Simulation summary

| Compound | Symmetry | System | Theory | Remark | Result | observed |
|---|---|---|---|---|---|---|
| ZrTe2 | C2/m | (010) surface, 3.9 Å film | GGA-PBEsol | - | valence band maximum below the vacuum level 5.05 eV | - |
| orthorhombic AsO₈PSc₂ | Amm2 | - | LDA | - | computed E_g 3.12 eV | - |
| GaInSeTe | - | lead substitutional on indium (Pb_{In}) in a sheet, sublattice concentration 1/9 | r2SCAN+rVV10 | doubtful | cell spin magnetic moment 0.500 Bohr magnetons; highest spin moment of any atom 0.103 Bohr magnetons | - |
| cubic CHfN₃Zr₃ | Pm3̄m | neutral vacancy on the nitrogen sublattice (V_{N}), 32-site supercell | HSE | - | electronic DOS in a window of about ±0.4 eV centered on the Fermi energy 0.261 states/eV per atom | - |
| Zr2PdSi2 | Immm | (100) surface, 3.8 Å film | GGA-PBEsol | - | work function Φ 3.89 eV | - |
| Sc2MoO6 | P42/mnm | - | r²SCAN | - | cell volume per atom 11.7 Å^3/atom | - |
| triclinic N₆Zn | P1 | germanium substitutional on zinc (Ge_{Zn}), sublattice concentration 1/4 | HSE | - | computed largest energy gap near the Fermi level 4.098 eV; computed E_LUMO − E_HOMO 4.098 eV | - |
| tetragonal Pt₆SnTi | P4/mmm | indium substitutional on tin (In_{Sn}), sublattice concentration 1/4 | MACE-MPA-0 (machine-learned potential) | - | substitutional energy -0.21 eV | - |
| tetragonal PtSn₄ | P4/nbm | - | BEEF-vdW | doubtful | electronic DOS in a window of about ±0.2 eV centered on the Fermi energy 0.431 states/eV per atom | - |
| Pb2SiGeO6 | Fm-3m | - | AM05 | - | refractive index difference n_e − n_o 0.000 | - |
| trigonal Sb₂Te₃ (diantimony tritelluride) | P3̄m1 | - | PET-OMAD-S+D3(BJ) (machine-learned potential) | - | cell volume per atom 30.1 Å^3/atom | Sb2Te3 (R-3m): volume = 31.97 Å³/atom (302 K, diffraction) |
| tetragonal SbSn₃Y₂ | I4₁/amd | aluminum substitutional on tin (Al_{Sn}) (12-fold site), sublattice concentration 1/12 | LDA | - | electronic DOS in a window of about ±0.4 eV centered on the Fermi energy 0.406 states/eV per atom | - |